Simulation summary

r²SCAN+rVV10 gives monoclinic TiSnPtTe6 (space group #8) (-3.6% (010) biaxial strain) a volume of 27.7 Å³/atom.

GGA-PBEsol predicts that tetragonal KAgTlAlS4 (space group #82) has a volume of 25.6 Å³/atom.

rMS-RPBEl predicts that omega-titanium (+1% [0001] uniaxial strain) has a volume of 17.3 Å³/atom. Experiment gives unstrained Ti (P63/mmc) a volume of 17.64 Å³/atom (diffraction).

GGA-PBEsol predicts that monoclinic ordered NbPdSi0.75Ge0.25 (space group #6) (-2.4% [010] uniaxial strain) has a volume of 14.9 Å³/atom.

PET-OMat-S (machine-learned potential) gives orthorhombic CsMg3ZnPAs2 (space group #25) a volume of 26.0 Å³/atom.

r2SCAN meta-GGA gives tetragonal Zr2CoPtCu2Sn2 (space group #115) a volume of 16.5 Å³/atom.

MACE-MPA-0 (machine-learned potential) gives tetragonal URuIn5 (space group #123) (remark: not the ground state) a volume of 23.3 Å³/atom.

r2SCAN meta-GGA predicts that monoclinic LaScPd2InGa (space group #8) has a volume of 21.3 Å³/atom.

PET-OMat-S (machine-learned potential) predicts that rhombohedral Be2Cd3S4Te (space group #160) has a volume of 23.1 Å³/atom.

HSE06 hybrid DFT predicts that rhombohedral ordered Mg0.5Cd0.5S0.5Se0.5 (space group #160) (-0.75% [0001] uniaxial strain) has a volume of 25.7 Å³/atom.

MS-PBEl gives trigonal ZrTaNi2Au2Al2 (space group #156) a volume of 15.9 Å³/atom.

DFT-LDA predicts that monoclinic Pb2H2Cl4 (space group #14) has a volume of 23.3 Å³/atom.

GGA-PBEsol gives tetragonal Ta8Ni (space group #139) a volume of 16.9 Å³/atom.

MS-PBEl predicts that trigonal ZrNb2SiC4 (space group #156) has a volume of 13.8 Å³/atom.

GGA-PBEsol gives monoclinic Ni4Sn3Bi (space group #8) a volume of 17.2 Å³/atom.

vdW-DF2 predicts that cubic TiTaCo6 (space group #225) has a volume of 12.5 Å³/atom.